| crystal | space group | functional | volume [Å³/atom] | experiment |
|---|---|---|---|---|
| Cl3K2Tl | No. 71 | MACE-MPA-0 (machine-learned potential) | 33.8 | - |
| ordered CuIn1.5Ga0.5Te4 | No. 22 | r2SCAN | 32.3 | - |
| HfNbMnCo | F-43m | SevenNet-0 (machine-learned potential) | 14.9 | - |
| ordered Hf2In0.75Ga0.25C | No. 44 | PET-OMat-S (machine-learned potential) | 17.5 | - |
| MoPt2S4SeTe | No. 1 | r2SCAN+rVV10 | 21.5 | - |
| Sr2CuSi2O7 | P-421m | MACE-MPA-0 (machine-learned potential) | 14.4 | - |
| MgTiN2 | Pnma | PET-OMat-S+D3(BJ) (machine-learned potential) | 11.3 | - |
| Au6Cu3Ga2 | No. 2 | PBEsol | 15.3 | - |
| Ag2Te2S | C2/m | r2SCAN | 27.4 | - |
| Hf3ZrGaSi | C2 | PBEsol | 18.8 | - |
| ordered ZnS0.6Se0.4 | No. 5 | Stillinger-Weber (force field) | 21.2 | - |
| ordered Pt5In0.5Ga2.5 | No. 10 | PET-OMat-S (machine-learned potential) | 15.8 | - |
| ordered Sr2Pd3ZnAl3.5Ga0.5 | No. 121 | PBEsol | 19.8 | - |
| Ti3TaN | Pm-3m | PBEsol | 14.1 | - |
| AlAs2Ga2P | No. 22 | SevenNet-0 (machine-learned potential) | 18.4 | - |
| AsGa5InNP4 | No. 146 | PBEsol | 19.5 | - |
| CN3Nb2Ti2 | No. 123 | r2SCAN+D3(BJ) | 10.2 | - |
| D024 Ni3Ti | - | r2SCAN | 11.4 | volume = 11.67 Å³/atom (diffraction) |
| Cd5HgO6 | No. 12 | PBEsol | 13.1 | - |
| Ag3Ti2 | No. 139 | r2SCAN | 17.2 | - |
| Cr3Pt5 | No. 65 | r2SCAN | 14.8 | - |
| ordered SrAl0.25In0.75 | No. 6 | PBEsol | 34.6 | - |
| YZnSbO | P4/nmm | r2SCAN | 19.5 | - |
| O3PdSr2 | No. 71 | PBEsol | 14.8 | volume = 15.10 Å³/atom (diffraction) |